{"formula": "Al2In3P4Sb", "sg": "Imm2", "case": "uniaxial [100] strain of +1.6%, laterally clamped", "xc": "DFT-LDA", "calculated smallest direct gap [eV]": 0.600}
{"formula": "In2N3Sc", "sg": "P-3m1", "case": "-0.75% equibiaxial strain in (0001)", "xc": "WC", "calculated band gap [eV]": 1.09}
{"formula": "K4SSe3", "sg": "P3m1", "xc": "r2SCAN meta-GGA", "electron effective mass [m_e]": 0.55}
{"formula": "CoMoRuW", "sg": "Pmm2", "xc": "GGA-PBEsol", "density [g/cm³]": 13.41, "mean distance to the nearest neighbour [Å]": 2.630, "lattice constant a [Å]": 2.726, "lattice constant b [Å]": 4.319, "lattice constant c [Å]": 4.626, "mean distance from the Co site to its 12 nearest neighbours [Å]": 2.677}
{"formula": "NbC (niobium carbide)", "sg": "P-6m2", "xc": "r2SCAN meta-GGA", "lowest optical phonon at the zone centre (negative if imaginary) [cm⁻¹]": 461.8}
{"formula": "CuHf2Bi3", "sg": "P-4m2", "xc": "r2SCAN meta-GGA", "remark": "without LO-TO splitting", "highest zone-center phonon [cm-1]": 140}
{"formula": "CuLaS2", "sg": "P3m1", "case": "P = 2 GPa", "observed": "CuLaS2 (P21/c) at ambient pressure: volume 20.86 Å³/atom (diffraction)", "xc": "PET-OMAD-S (machine-learned potential)", "volume [Å³/atom]": 21.0}
{"formula": "K3NaMoWO8", "sg": "P3m1", "xc": "WC", "remark": "doubtful: it includes the strain energy of another functional's geometry", "formation energy [eV/atom]": -2.14}
{"formula": "HfN2Nb", "sg": "P-3m1", "case": "superlattice with a 2 + 2 repeat", "xc": "GGA-PBEsol", "elastic Debye temperature [K]": 580.8}
{"formula": "AlIn6Zr", "sg": "P4/mmm", "xc": "r2SCAN meta-GGA", "density of states within about 0.2 eV of the Fermi level [states/eV per atom]": 0.367}
{"formula": "AgAsBa2", "sg": "Fm-3m", "xc": "r2SCAN meta-GGA", "volume [Å³/atom]": 32.4}
{"formula": "Cl2HK", "sg": "I4/mcm", "xc": "r²SCAN+D3(BJ)", "electron effective mass [m_e]": 0.42}